First-principles data

At the PBEsol level, InGa<sub>2</sub>AlS<sub>6</sub> (space group R3) (remark: without LO-TO splitting) shows a top optical phonon of 373 cm-1.
At the PBE level, γ-Ge3N4 (space group Fd-3m) (remark: without LO-TO splitting) shows a top optical phonon of 795 cm-1. Measurements on Ge3N4 (Fd-3m) find a highest zone-centre phonon of 854 cm⁻¹ (polycrystal, Raman).
At the LDA level, Pd<sub>2</sub>Ga (space group P-62m) (remark: without LO-TO splitting) shows a top optical phonon of 241 cm-1.
According to LDA, ZnCdTe<sub>2</sub> (space group P-4m2) (remark: without LO-TO splitting) has a top optical phonon of 179 cm-1.